{"compound": "ordered Sn0.5Ge0.5Te", "space_group": "R-3m, rhombohedral", "method": "DFT-PBEsol", "a-axis length [angstrom]": 4.297, "lattice parameter c [angstrom]": 21.15, "density [g/cm^3]": 6.579, "⟨dNN⟩ [angstrom]": 3.007}
{"compound": "HfSn3S8", "space_group": "P2/m", "system": "+1% biaxial strain in the (001) plane", "method": "PBE+D3(BJ)", "a-axis length [angstrom]": 6.417, "cell parameter along the b axis [angstrom]": 3.681, "lattice parameter c [angstrom]": 11.52, "density [g/cm^3]": 4.829, "⟨dNN⟩ [angstrom]": 2.573, "min. Sn–1NN distance [angstrom]": 2.573}
{"compound": "ordered Ta0.5Nb0.5N", "space_group": "Pmm2, orthorhombic", "method": "DFT-PBE", "a-axis length [angstrom]": 2.891, "cell parameter along the b axis [angstrom]": 2.957, "lattice parameter c [angstrom]": 15.36, "density [g/cm^3]": 11.46, "⟨dNN⟩ [angstrom]": 2.232, "min. Ta–1NN distance [angstrom]": 2.218}
{"compound": "Ta2NbSi6", "space_group": "C222", "system": "+2% biaxial strain in the (001) plane", "method": "DFT (r2SCAN)", "a-axis length [angstrom]": 4.881, "cell parameter along the b axis [angstrom]": 8.455, "lattice parameter c [angstrom]": 6.519, "density [g/cm^3]": 7.694, "⟨dNN⟩ [angstrom]": 2.569, "min. Si–1NN distance [angstrom]": 2.549}
{"compound": "NbVCN", "space_group": "R3m, rhombohedral", "method": "DFT (r2SCAN)", "a-axis length [angstrom]": 3.052, "lattice parameter c [angstrom]": 14.88, "density [g/cm^3]": 7.049, "⟨dNN⟩ [angstrom]": 2.113, "min. V–1NN distance [angstrom]": 2.034, "distance from vanadium to the furthest atom in its first coordination sphere [angstrom]": 2.212}
{"compound": "ordered ZnS0.5Se0.5", "space_group": "P3m1, trigonal", "system": "biaxial ε∥ = +3%, (0001) plane", "method": "DFT-PBEsol", "a-axis length [angstrom]": 4.002, "lattice parameter c [angstrom]": 18.74, "density [g/cm^3]": 4.635, "⟨dNN⟩ [angstrom]": 2.379, "min. Zn–1NN distance [angstrom]": 2.324, "distance from zinc to the furthest atom in its first coordination sphere [angstrom]": 2.454}
{"compound": "ordered In0.5Al0.5As0.5Sb0.5", "space_group": "P3m1, trigonal", "system": "under 4 GPa", "method": "DFT-PBEsol", "a-axis length [angstrom]": 4.206, "lattice parameter c [angstrom]": 27.96, "density [g/cm^3]": 5.249, "⟨dNN⟩ [angstrom]": 2.559, "average In-site bond length (4 nearest neighbors) [angstrom]": 2.661}
{"compound": "ordered Ti0.5Zr0.5S2", "space_group": "P-3m1, trigonal", "system": "biaxial ε∥ = -2.4%, (0001) plane", "method": "r²SCAN+D3(BJ)", "a-axis length [angstrom]": 3.463, "lattice parameter c [angstrom]": 23.22, "density [g/cm^3]": 3.682, "⟨dNN⟩ [angstrom]": 2.475, "min. Zr–1NN distance [angstrom]": 2.520, "distance from zirconium to the furthest atom in its first coordination sphere [angstrom]": 2.520}
{"compound": "PbSiP2", "space_group": "R3m, rhombohedral", "system": "biaxial ε∥ = -1.6%, (0001) plane", "method": "PBE+D3(BJ)", "a-axis length [angstrom]": 3.675, "density [g/cm^3]": 4.996, "⟨dNN⟩ [angstrom]": 2.336, "min. P–1NN distance [angstrom]": 2.194, "distance from phosphorus to the furthest atom in its first coordination sphere [angstrom]": 2.323, "out-of-plane strain ε⊥ for the (0001) orientation [%]": 0.211}
{"compound": "HfNb2VC4", "space_group": "R3m", "system": "+0.5% biaxial strain in the (0001) plane", "method": "DFT-PBE", "a-axis length [angstrom]": 3.167, "lattice parameter c [angstrom]": 30.61, "density [g/cm^3]": 8.682, "⟨dNN⟩ [angstrom]": 2.211, "min. Nb–1NN distance [angstrom]": 2.229, "distance from niobium to the furthest atom in its first coordination sphere [angstrom]": 2.248}
{"compound": "intermetallic LaNiGa2", "space_group": "Cmmm, orthorhombic", "method": "DFT-PBE", "a-axis length [angstrom]": 4.269, "cell parameter along the b axis [angstrom]": 17.73, "lattice parameter c [angstrom]": 4.249, "density [g/cm^3]": 6.961, "⟨dNN⟩ [angstrom]": 2.646, "min. Ga–1NN distance [angstrom]": 2.428}
{"compound": "ordered In0.5Ga0.5As0.75Sb0.25", "space_group": "R3m, rhombohedral", "method": "DFT-PBEsol", "a-axis length [angstrom]": 4.227, "lattice parameter c [angstrom]": 41.74, "density [g/cm^3]": 5.519, "⟨dNN⟩ [angstrom]": 2.544, "min. As–1NN distance [angstrom]": 2.461, "distance from arsenic to the furthest atom in its first coordination sphere [angstrom]": 2.615}
{"compound": "wurtzite GaAs", "space_group": "P63mc", "method": "DFT-PBE", "a-axis length [angstrom]": 4.066, "lattice parameter c [angstrom]": 6.698, "density [g/cm^3]": 5.008, "⟨dNN⟩ [angstrom]": 2.494, "experiment": "a = 3.989, c = 6.564 Å (powder); GaAs (cubic, F-43m): density 5.32 g/cm³ (298 K)"}
{"compound": "RhCo", "space_group": "P-6m2", "method": "DFT-PBE", "a-axis length [angstrom]": 2.656, "lattice parameter c [angstrom]": 4.200, "density [g/cm^3]": 10.47, "⟨dNN⟩ [angstrom]": 2.600}
{"compound": "VTaO4", "space_group": "Cmmm", "method": "DFT-PBE", "a-axis length [angstrom]": 6.617, "cell parameter along the b axis [angstrom]": 6.742, "lattice parameter c [angstrom]": 3.036, "density [g/cm^3]": 7.255, "⟨dNN⟩ [angstrom]": 2.003}
{"compound": "neodymium manganese boride Nd3Mn11B4", "space_group": "P6/mmm, hexagonal", "method": "DFT-PBE", "a-axis length [angstrom]": 5.296, "lattice parameter c [angstrom]": 10.03}